Calculated properties

In4Te2SeS in P3m1, P3m1 order with 25% unlike pairs / HSE06@PBE / calculated VBM–CBM gap 0.32 eV
Al2AsSb in P-4m2 / PBEsol / mean atomic volume 26.0 A^3/atom
chromium mononitride in P-6m2 / AM05 / mean atomic volume 7.8 A^3/atom; vs experiment: CrN (Fm-3m): volume = 8.92 Å³/atom (diffraction)
LuGaO3 in R3c / PBE / effective mass of electrons 0.35 m₀
ZrTaNbVC4 in R3m / PET-OMat-S (machine-learned potential) (remark: without LO-TO splitting) / top zone-centre optical mode 661 cm-1
SrRuPt in Imma / PBEsol / formation enthalpy -0.25 eV per atom
CaMnN2 in P63/mmc, (10-10)-layered antiferromagnetic order / PBEsol / net spin moment 0.00 μB per atom
HfMoNbN3 in Imm2, at 16 GPa / PBEsol / mean atomic volume 10.2 A^3/atom
Ge2BiSbTe5 in Cm, -0.8% (001) biaxial strain / PBEsol (remark: doubtful) / calculated VBM–CBM gap 0.00 eV
TiMoN in P3m1 / PBEsol / electronic DOS in a window of about ±0.2 eV centered on the Fermi energy 0.401 states/eV per atom / avg. Fermi velocity v_F 4.947 10⁵ m/s / Voigt–Reuss–Hill shear modulus 133.6 GPa / VRH-averaged elastic modulus E 339.5 GPa / elastic stiffness constant C11 461.4 GPa / elastic stiffness constant C12 108.4 GPa
MnMoN2 in P-6m2, -1% (11-20) biaxial strain / HSEsol / net spin moment 0.00 μB per atom
AgCuIn in Cm, +1% (001) biaxial strain / r2SCAN / electronic DOS in a window of about ±0.4 eV centered on the Fermi energy 0.226 states/eV per atom / elastic strain energy 0.800 meV/atom / mean in-plane stress (negative in compression) 0.677 GPa
zinc-blende InSb in F-43m / PW91 / Vickers hardness (empirical model) 3.013 GPa / polycrystalline longitudinal elastic wave velocity v_l 3.445 km/s / isotropic aggregate V_S 1.911 km/s / Debye temperature from elastic constants 192.0 K; vs experiment: Knoop hardness = 223 kgf/mm², or 2.19 GPa (zincblende, 300 K), longitudinal speed of sound = 3.4 km/s, transverse speed of sound = 1.91 km/s (293 K), Debye temperature = 203 K (zincblende, 300 K)
HfZrNb2N4 in P2/m / SevenNet-0 (machine-learned potential) / Voigt–Reuss–Hill shear modulus 65.71 GPa / VRH-averaged elastic modulus E 181.6 GPa
ZrGe2N4 in R3m, +3% uniaxial strain along [0001] / PBEsol / effective mass of electrons 0.13 m₀
tungsten diselenide, isolated sheet, in-plane uniaxial ε = +6%, ⊥ shortest lattice translation / HSE06 / calculated VBM–CBM gap 0.00 eV
ScInN2 in R-3m, +0.8% (0001) biaxial strain / PET-OMat-S+D3(BJ) (machine-learned potential) / mean atomic volume 12.1 A^3/atom
GeSi3 in P-4m2, +3.6% (100) biaxial strain / HSE06 / calculated VBM–CBM gap 0.71 eV
CdZnO2 in P3m1, +0.75% biaxial strain in the (10-10) plane / SevenNet-l3i5 (machine-learned potential) / mean atomic volume 14.7 A^3/atom
lithium manganese(III) oxide in Fddd, -1.5% (001) biaxial strain / SevenNet-0 (machine-learned potential) / mean atomic volume 9.6 A^3/atom; vs experiment: unstrained LiMnO2 (Pmmn): volume = 9.26 Å³/atom (diffraction)
germanium monoselenide, isolated sheet, ε = +3% along the shortest lattice translation, zero transverse strain / LDA / ionization energy 4.73 eV
GaAlTeO6 in P-421m / PBE / cell length a 4.567 angstrom / cell parameter along the c axis 8.974 angstrom / mass per unit volume 5.682 g/cm3 / average nearest-neighbor distance 1.933 angstrom
CaCo10Ga3C in Fmm2 / PBE / net spin moment 0.64 μB per atom
cubic lead hafnate in Pm-3m, at 5 GPa / revTPSS / calculated VBM–CBM gap 2.43 eV; vs experiment: PbHfO3 (perovskite, Pbam) at ambient pressure: band gap = 3.4 eV (optical measurement)
Ga3AlP2As2 in I212121 / PET-OMat-S (machine-learned potential) / mean atomic volume 22.2 A^3/atom
Au2Ni3Sn2 in Cm, -2.4% [010] uniaxial strain / PBE / cell length a 11.82 angstrom / cell parameter along the b axis 3.975 angstrom / cell parameter along the c axis 5.391 angstrom / mass per unit volume 11.33 g/cm3 / average nearest-neighbor distance 2.552 angstrom / distance from nickel to the closest atom in its first coordination shell 2.471 angstrom
Ge2Si5C5 in Cm, at 4 GPa / PBE (remark: doubtful: the cells may differ in a second way, such as a distortion that only some of them made, so their differences needn't come from the stated change) / electronic DOS in a window of about ±0.4 eV centered on the Fermi energy 0.270 states/eV per atom
Ba2PbHfO6 in P4/mmm / PBEsol / formation enthalpy -2.62 eV per atom
PdNiSi in P-62m / PET-OMat-S (machine-learned potential) / mean atomic volume 12.7 A^3/atom
HfSi2O6 in C222 / PBEsol (remark: doubtful) / hole eff. mass (directional harmonic avg.) 1.971 m₀
SnGe3Si2N8 in Pm, -1.6% [010] uniaxial strain / PBEsol (remark: doubtful) / hole eff. mass (directional harmonic avg.) 2.401 m₀
PbMgFeH6 in F-43m, at 12 GPa / PBEsol (remark: doubtful: the gap is so narrow that the bands may be inverted) / effective mass of electrons 0.59 m₀